1. HgPt<sub>4</sub>Te<sub>3</sub> (Pm): r2SCAN atomic volume 23 A^3/atom
2. TiSiO4 (I41/amd): r²SCAN+U atomic volume 10 A^3/atom
3. BaCu<sub>3</sub>Si<sub>4</sub>O<sub>12</sub> (C2/m): r²SCAN+U atomic volume 12 A^3/atom
4. K3NbTeS3 (Pnma): r²SCAN+rVV10 atomic volume 31 A^3/atom
5. AlV<sub>2</sub>O<sub>6</sub>(OH) (Cmmm): r2SCAN atomic volume 18 A^3/atom
6. PbHg<sub>6</sub>Al<sub>8</sub>Te<sub>20</sub> (I-4): r2SCAN atomic volume 34 A^3/atom
7. Sc<sub>2</sub>NF (P6<sub>3</sub>/mmc): r2SCAN atomic volume 12 A^3/atom
8. Ni<sub>9</sub>Si<sub>2</sub>As (Cmmm): r2SCAN atomic volume 11 A^3/atom
9. HgBe3Te4 (P-43m): r²SCAN+rVV10 atomic volume 25 A^3/atom
10. ScSeBr (Pmmn): r²SCAN+rVV10 atomic volume 27 A^3/atom
11. RhSiTe (P2<sub>1</sub>/c): r²SCAN+rVV10 atomic volume 19 A^3/atom
12. WGe<sub>2</sub> (C2/m): r2SCAN atomic volume 17 A^3/atom
13. ordered Mg<sub>0.5</sub>Zn<sub>0.5</sub>S (R3m), spin-unpolarized: r2SCAN atomic volume 21 A^3/atom
14. BaTh₂(CN₂)₂N₂ (R-3m, No. 166): r2SCAN atomic volume 18 A^3/atom
15. Ni<sub>7</sub>Si (Fm-3m): PBEsol atomic volume 10 A^3/atom
16. NiHg<sub>3</sub>Pb (R-3m): r2SCAN atomic volume 23 A^3/atom
17. V<sub>3</sub>Re<sub>4</sub>N<sub>6</sub> (P-6m2): r2SCAN atomic volume 10 A^3/atom
18. NaLiGe (R-3m): r²SCAN+rVV10 atomic volume 21 A^3/atom
19. HgAl<sub>2</sub>S<sub>4</sub> (Pc): r²SCAN+rVV10 atomic volume 22 A^3/atom [experimental value: HgAl2S4 (I-4): volume 22.07 Å³/atom (diffraction)]
20. Hg3In2O6 (C2/m), no spin: r2SCAN atomic volume 16 A^3/atom
21. Ti2FeCo3Si2 (Pn-3m): r2SCAN atomic volume 12 A^3/atom
22. YCu<sub>3</sub>Ga<sub>2</sub>Rh<sub>2</sub>O<sub>12</sub> (Pn-3): r2SCAN atomic volume 10 A^3/atom
23. Zn<sub>3</sub>Ga<sub>4</sub>Ge<sub>3</sub>N<sub>10</sub> (P2<sub>1</sub>): HSE06 atomic volume 11 A^3/atom
24. TiWC<sub>2</sub> (P6<sub>3</sub>/mmc): r2SCAN atomic volume 10 A^3/atom
25. BaNb<sub>4</sub>O<sub>3</sub>N<sub>2</sub> (I4/mmm): r2SCAN atomic volume 14 A^3/atom
26. InAl2As3 (Cc): r²SCAN+rVV10 atomic volume 24 A^3/atom
27. SrZn<sub>15</sub>TeS<sub>15</sub> (Pmn2<sub>1</sub>): r²SCANh atomic volume 21 A^3/atom
28. NiPSe (Pbcn): r²SCAN+rVV10 atomic volume 17 A^3/atom
29. Zr36WAl17C18 (P-6m2): r2SCAN atomic volume 17 A^3/atom
30. LiAl<sub>3</sub>ON<sub>3</sub>H (C2/m): r2SCAN atomic volume 10 A^3/atom
31. CrB-type YSi: PBEsol atomic volume 21 A^3/atom
32. bcc Fe: r2SCAN atomic volume 12 A^3/atom [experimental value: volume 11.64 Å³/atom (10 K, diffraction)]